Simulation summary

Calculations on BiOBr monolayer supported on Hf(0001) with r2SCAN+rVV10 with HSE06 band edges (remark: this method failed a lab check: a barrier's change between two contacts, against spectra) yield an electron Schottky barrier of -0.784 eV.
With r2SCAN, we obtain for 197Au Mössbauer spectroscopy of LaAu2Zn6 (space group P4/mmm, no. 123) an Au quadrupole splitting of -1.19 mm/s, a principal EFG component V_zz at the Au site of -11.2 ×10²¹ V/m² and a (V_xx − V_yy)/V_zz at the Au site of 0.00.
Calculations on La2HfPt4Ge3 (space group P-4m2, no. 115) with r2SCAN yield a principal EFG component V_zz at the Hf site of 13.1 ×10²¹ V/m².
With HSE06, we obtain for Ca3Ga3Ge3O14 (space group P321) a maximum absolute site-projected moment within O spheres of 0.26 μB.
With r2SCAN + spin-orbit coupling, we obtain for ScNi2Rh (space group P4/mmm, no. 123) a magnetocrystalline anisotropy constant of 0.40 MJ/m³, an E_MAE of 0.044 meV per magnetic atom, a μ₀H_K of 4.0 T, a magnetic hardness parameter of 2.81 and a BH_max limit of 13 kJ/m³.
With r2SCAN, we obtain for K3NaOsO6 (space group R-3c) a principal EFG component V_zz at the Os site of -2.56 ×10²¹ V/m², a (V_xx − V_yy)/V_zz at the Os site of 0.00, an Os quadrupolar coupling constant C_Q (absolute value) of 53.2 MHz and a maximum osmium nuclear quadrupole resonance (NQR) frequency of 26.6 MHz.
With r2SCAN, we obtain for Sr2CuZn4Ga3 (space group P-4m2, no. 115) a modulus of elasticity in shear of 23.4 GPa and an elastic anisotropy (universal index) of 0.96.
Calculations on 197Au Mössbauer spectroscopy of ErAuSn (space group P6_3mc, no. 186) with r2SCAN yield an Au quadrupole splitting of 0.30 mm/s, a principal EFG component V_zz at the Au site of 2.81 ×10²¹ V/m² and a (V_xx − V_yy)/V_zz at the Au site of 0.00.
With r2SCAN shifted to the HSE06 gap, we obtain for KSrZnF6 (space group Imma, no. 74) an optical absorption coefficient for vertical transitions at a wavelength of 589 nm of 6.6 per μm.
Calculations on the oxygen self-interstitial (O_i) in brookite titania (space group Pbca, no. 61) with r2SCAN with HSE06 band edges (remark: further charges may be stable) yield an ε(3+/2+) − E_v of 0.95 eV.
Calculations on Nb2Co2Ni (space group Immm, no. 71) with r2SCAN + spin-orbit coupling yield a magnetocrystalline anisotropy constant of 0.14 MJ/m³ and an E_MAE of 0.030 meV per magnetic atom.
With r2SCAN, we obtain for Mn2Pd5Au (space group Pbam, no. 55) a principal EFG component V_zz at the Au site of -8.20 ×10²¹ V/m² and a (V_xx − V_yy)/V_zz at the Au site of 0.20.
Calculations on TaNbRhIr (space group I-4m2, no. 119) with r2SCAN yield an Ir quadrupolar coupling constant C_Q (absolute value) of 16.9 MHz and a maximum iridium nuclear quadrupole resonance (NQR) frequency of 8.47 MHz.
With HSE06, we obtain for Mg3Fe3O8 (space group R-3m, no. 166) a maximum absolute site-projected moment within Fe spheres of 3.95 μB and a maximum absolute site-projected moment within O spheres of 0.22 μB.
With r2SCAN with HSE06 band edges, we obtain for cobalt replacing magnesium (CoMg) in HP-clinoenstatite magnesium metasilicate (4e site at (0, 0.1, 0.25), most favorable growth conditions for the defect) a charge-state +2 formation energy (E_F at the VB maximum) of -1.96 eV.
Calculations on Y8PdZn2 (space group C2/m, no. 12) with r2SCAN yield a N(E_F) of 0.69 per eV per atom and a bare linear specific-heat coefficient γ_b of 17.8 mJ/(mol K²).
Calculations on AgZnPS4 (space group I-4, no. 82) with r2SCAN yield an rms displacement of Ag along c at 298 K of 0.153 Å, an rms displacement of Ag perpendicular to c at 298 K of 0.156 Å, an rms displacement of Zn along c at 298 K of 0.123 Å, an rms displacement of Zn perpendicular to c at 298 K of 0.116 Å, an rms displacement of P along c at 298 K of 0.094 Å and an rms displacement of P perpendicular to c at 298 K of 0.096 Å.
With revTPSS, we obtain for ordoñezite (zinc antimonate) a calculated smallest valence-to-conduction band separation at the same k-point of 0.97 eV. When it is measured, the band gap is 3.31 eV (single crystal, 295 K, UV-vis absorption edge).
Calculations on SrHgZn2F8 (space group I-4, no. 82) with r2SCAN yield a Hg quadrupolar coupling constant C_Q (absolute value) of 12.9 MHz and a maximum mercury nuclear quadrupole resonance (NQR) frequency of 6.45 MHz.
Calculations on Nd on Ba's site in BaSi2O5 (space group Pnma) (in the growth that favours it most) with r2SCAN with HSE06 band edges (remark: further charges may be stable) yield a charge-state +1 formation energy (E_F at the VB maximum) of -3.55 eV and a charge-state -1 formation energy (E_F at the VB maximum) of 9.37 eV.
With r2SCAN, we obtain for SrAuZn2In (space group I4mm, no. 107) a principal EFG component V_zz at the Au site of 0.03 ×10²¹ V/m².
With revTPSS, we obtain for KAg2SbS4 (space group I-42m, no. 121) a V/N of 25 Å³ per atom. Experimentally, KAg2SbS4 (I-42m) has a volume of 25.01 Å³/atom (diffraction).
With r2SCAN, we obtain for CrNi3Rh2 (space group C2/m, no. 12) a V/N of 12 Å³ per atom.
Calculations on BiFe2Cl8 (space group C2/m, no. 12) with r2SCAN+U+rVV10 shifted to the HSE06 gap yield a zero-frequency electronic refractive index of 3.93, a direct-transition absorption onset at α = 10 × 10⁴ cm⁻¹ of 0.28 eV and a photovoltaic efficiency limit of a 0.5 μm film from direct optical transitions of 0.2 %.